{"formula": "ordered Ga2S1.5Te1.5", "sg": "Immm", "case": "at 2 GPa", "xc": "PBE+D3(BJ)", "calculated band gap E_g [eV]": 0.00}
{"formula": "HfTi3O8", "sg": "P2/m", "xc": "GW (G0W0 from PBEsol)", "calculated band gap E_g [eV]": 3.49}
{"formula": "TiSi2C3", "sg": "P3m1", "case": "+3% uniaxial strain along [0001]", "xc": "DFT (LDA)", "calculated band gap E_g [eV]": 0.62}
{"formula": "WMo3Se2Te6", "sg": "Pm", "case": "+1% biaxial strain in the (001) plane", "xc": "HSE06@PBE", "calculated band gap E_g [eV]": 1.08}
{"formula": "wurtzite zinc monosulfide", "xc": "GW (G0W0 from PBE)", "calculated band gap E_g [eV]": 3.43, "observed": "band gap 3.91 eV (2H, 2 K, gap at Gamma)"}
{"formula": "Y2GeSiO7", "sg": "C2/m", "case": "-3% uniaxial strain along [100]", "xc": "optB88-vdW", "calculated band gap E_g [eV]": 4.46}
{"formula": "ordered Ge0.75Si0.25O2", "sg": "P2", "case": "-0.5% biaxial strain in the (001) plane", "xc": "PBE0@PBE", "calculated band gap E_g [eV]": 5.35}
{"formula": "villiaumite (sodium fluoride)", "case": "at 4 GPa", "xc": "HSEsol", "calculated band gap E_g [eV]": 8.98, "observed": "NaF (Fm-3m) at ambient pressure: band gap 11.5 eV"}
{"formula": "Ni2P2S3Se3", "sg": "R3", "xc": "hybrid DFT (HSE06)", "calculated band gap E_g [eV]": 2.50}
{"formula": "KNaTa2S6", "sg": "P4/mmm", "case": "at 4 GPa", "xc": "r2SCAN+D3(BJ)", "calculated band gap E_g [eV]": 0.00}
{"formula": "HfV", "sg": "Pm-3m", "xc": "DFT (r2SCAN)", "remark": "not the ground state", "calculated band gap E_g [eV]": 0.00}
{"formula": "B3PSb2", "sg": "P3m1", "xc": "GW (G0W0 from PBE)", "calculated band gap E_g [eV]": 0.90}
{"formula": "Bi4Te3SSe2", "sg": "Pm", "case": "-3% uniaxial strain along [001]", "xc": "PBEsol+D3(BJ)", "calculated band gap E_g [eV]": 0.36}
{"formula": "In3PAsSb", "sg": "Cm", "xc": "RPBE+D3", "calculated band gap E_g [eV]": 0.00}
{"formula": "ScSb3Se2Te4", "case": "isolated sheet", "xc": "hybrid DFT (HSE06)", "calculated band gap E_g [eV]": 1.24}
{"formula": "Sn2Si4C3Ge3", "sg": "P3m1", "case": "at 2 GPa", "xc": "vdW-DF-cx", "calculated band gap E_g [eV]": 0.00}
{"formula": "Zn6S5Se", "sg": "P3m1", "xc": "DFT-PBEsol", "calculated band gap E_g [eV]": 1.57}
{"formula": "Hf2Ge2SeS", "sg": "P4mm", "xc": "rSCAN", "calculated band gap E_g [eV]": 0.00}
{"formula": "YScAl2N4", "sg": "Pmm2", "case": "-1% biaxial strain in the (001) plane", "xc": "HSE03", "calculated band gap E_g [eV]": 1.59}
{"formula": "InAlSn4As2", "sg": "P-6m2", "xc": "DFT (r2SCAN)", "calculated band gap E_g [eV]": 0.00}
{"formula": "CoAg", "sg": "P3m1", "case": "spins alternating (11-20) planes", "xc": "DFT (LDA)", "calculated band gap E_g [eV]": 0.00}
{"formula": "beta-trisilicon tetranitride", "case": "+3% uniaxial strain along [11-20]", "xc": "PBE0@PBE", "calculated band gap E_g [eV]": 6.48, "observed": "unstrained Si3N4 (amorphous): band gap 5.0 eV (stoichiometric)"}
{"formula": "zirconium orthogermanate", "sg": "I-4m2", "case": "at 2 GPa", "xc": "HSE06@PBE", "calculated band gap E_g [eV]": 4.75}
{"formula": "sulphotsumoite (Bi3Te2S)", "case": "-2.4% biaxial strain in the (0001) plane, other dimensions held", "xc": "hybrid DFT (HSE06)", "remark": "doubtful: the gap is so narrow that the bands may be crossed or inverted", "calculated band gap E_g [eV]": 0.13}
{"formula": "cubic perovskite KMnF3", "sg": "Pm-3m", "case": "spins alternating (001) planes", "xc": "rev-vdW-DF2+U", "calculated band gap E_g [eV]": 2.90}
{"formula": "WMoS2Te2", "sg": "P3m1", "xc": "GW (G0W0 from PBE)", "calculated band gap E_g [eV]": 0.61}
{"formula": "InAlN2", "sg": "P3m1", "xc": "HSEsol", "calculated band gap E_g [eV]": 1.55, "observed": "Al0.5In0.5N (alloy, wurtzite, P63mc): optical gap 2.56 eV (film, sputtered on sapphire, degenerate n-type 10^20-10^21 cm-3, Burstein-Moss shifted)"}
{"formula": "AgZr2", "sg": "I4/mmm", "case": "on the lattice of CuZr2", "xc": "DFT-PBE", "calculated band gap E_g [eV]": 0.00}
{"formula": "ordered Mg0.5Cd0.5Br2", "case": "isolated sheet", "xc": "PBE0", "calculated band gap E_g [eV]": 5.49}
{"formula": "SnWO5", "sg": "I4mm", "xc": "WC", "calculated band gap E_g [eV]": 1.97}
{"formula": "In2AlAs3", "sg": "P3m1", "xc": "DFT-PBEsol", "calculated band gap E_g [eV]": 0.17}
{"formula": "hexagonal cadmium monosulfide", "xc": "AM05", "calculated band gap E_g [eV]": 1.27, "observed": "band gap 2.4 eV (bulk)"}